## MgAg2AsS4 in I-4
DFT-r2SCAN results
shear modulus: 6.5 GPa
Young's modulus: 18.7 GPa
Poisson ratio: 0.44
universal anisotropy index: 0.56
bulk over shear modulus: 8.65

## ThOTe in P4/nmm, single point on the r2SCAN geometry
G₀W₀@PBE results
remark: it relaxed far from the starting structure
calculated least direct gap: 1.69 eV
experiment: optical gap = 1.45 eV (at an unstated temperature, by optical absorption, on a single crystal)

## In2Au2Rb in C2/m
DFT-r2SCAN results
quadrupole coupling size (Au): 358 MHz
highest NQR line (Au): 179 MHz

## Sn3PtPd12 in P4/mmm
DFT-r2SCAN results
field gradient Vzz (Pt): -5.37 ×10²¹ V/m²
field gradient's asymmetry (Pt): 0.00

## Ir(001) on LaScO3(010) (orthorhombic perovskite structure)
r²SCAN+rVV10 results
spacing: 1.60 Å

## Zn4AuSr2Ge3 in P-4m2
DFT-r2SCAN results
quadrupole coupling size (Au): 120 MHz
highest NQR line (Au): 59.9 MHz

## IrF4 in Cmce, 193Ir Mössbauer spectrum
r²SCAN+rVV10 results
quadrupole splitting (Ir): 6.45 mm/s
field gradient Vzz (Ir): 40.2 ×10²¹ V/m²
field gradient's asymmetry (Ir): 0.49

## MnIrPdAl in I-4m2
DFT-r2SCAN results
field gradient Vzz (Ir): 11.1 ×10²¹ V/m²
field gradient's asymmetry (Ir): 0.00

## Ruddlesden-Popper Ba2ZrO4 in I4/mmm, Ba on Zr's site
r²SCAN with HSE06 band edges results
remark: further charges may be stable
transition level above valence band (0/-2): 1.64 eV
transition level below conduction band (0/-2): 2.96 eV

## alpha-InCuSe2, Se_In center
DFT-HSE06 results
zero phonon line (hole capture at charge -1): 0.49 eV
relaxation energy (hole capture at charge -1): 0.23 eV
mean phonon energy (hole capture at charge -1): 13 meV
classical barrier to nonradiative capture (hole capture at charge -1): 0.07 eV

## W2ZrO8 in P213, W_Zr center, under the most favorable growth conditions for the defect
r²SCAN with HSE06 band edges results
remark: further charges may be stable
formation energy with Fermi level at valence band top (charge +2): -5.14 eV
formation energy with Fermi level at valence band top (charge +1): -2.06 eV
formation energy with Fermi level at valence band top (charge 0): 1.64 eV
formation energy with Fermi level at valence band top (charge -1): 5.91 eV
formation energy with Fermi level at valence band top (charge -2): 11.74 eV

## AgS2 in C2/m
r²SCAN+rVV10 shifted to the HSE06 gap results
refractive index at 589 nm: 2.76